Calculated properties

crystal & symmetry & case & functional & remark & result & experiment \\
\hline
wurtzite BP & P6$_3$mc, No. 186 & - & rSCAN & - & theoretical lowest direct bandgap 2.927 eV & BP (F-43m): smallest direct gap 4.25 eV (film, photo- and electroreflectance) \\
CsAu$_3$S$_2$ & P$\bar{3}$m1, No. 164 & - & GGA-PBEsol & - & theoretical band gap 1.71 eV & - \\
ZnO & F-43m & +1% biaxial strain in the (111) plane & LDA & - & strain energy per atom 1.826 meV/atom; average in-plane stress (σ$_{xx}$ + σ$_{yy}$)/2 (tensile > 0) 2.529 GPa & - \\
zinc-blende InP & - & -1.5% biaxial strain in the (111) plane & GGA-PBE & - & theoretical lowest direct bandgap 0.526 eV & unstrained InP (cubic (-43m), F-43m): band gap 1.35 eV \\
AlCu$_2$ & I4/mmm, No. 139 & - & GGA-PBEsol & - & volume 12.3 Å3/atom & - \\
ScGaAlN$_3$ & I4mm, No. 107 & +3% shear strain between [110] and [001] & LDA & doubtful & m$_e$* 0.24 m_e & - \\
YGaN2 & P3m1 & - & GGA-PBEsol & - & heat of formation -0.93 eV per atom & - \\
TaNbC & P3m1, No. 156 & - & r²SCAN & - & lowest zone-centre optic mode frequency (negative when imaginary) 143.9 cm⁻¹ & - \\
Sr$_3$CaO$_4$ & Pm$\bar{3}$m, No. 221 & - & TPSS & - & volume 16.6 Å3/atom & - \\
beta-Sn & - & at 2 GPa & GFN1-xTB (tight binding) & - & volume 21.8 Å3/atom & Sn (I41/amd) at ambient pressure: volume 27.05 Å³/atom (diffraction) \\
BeTe & F$\bar{4}$3m, No. 216 & +2.4% biaxial strain in the (110) plane & GFN1-xTB (tight binding) & - & strain energy per atom 14.89 meV/atom; average in-plane stress (σ$_{xx}$ + σ$_{yy}$)/2 (tensile > 0) 4.499 GPa & - \\
WNbCSi & P3m1, No. 156 & - & PET-MAD-S 1.6 (machine-learned potential) & - & volume 13.1 Å3/atom & - \\
Ca$_3$Ga$_3$Sn$_2$GeH$_3$ & R3, No. 146 & - & PET-OMAD-S (machine-learned potential) & - & heat of formation -0.45 eV per atom & - \\
hcp Li & P63/mmc & -1.5% uniaxial strain along [0001] & PET-MAD-S 1.6 (machine-learned potential) & - & volume 20.9 Å3/atom & unstrained Li (P63/mmc): volume 21.34 Å³/atom (78 K, diffraction) \\
D03 Cu$_3$Al & - & - & PET-OMat-S (machine-learned potential) & - & volume 12.4 Å3/atom & - \\
L12 NbRh$_3$ & - & - & r²SCAN & - & electrical resistivity at 300 K 8.6 μΩ-cm & - \\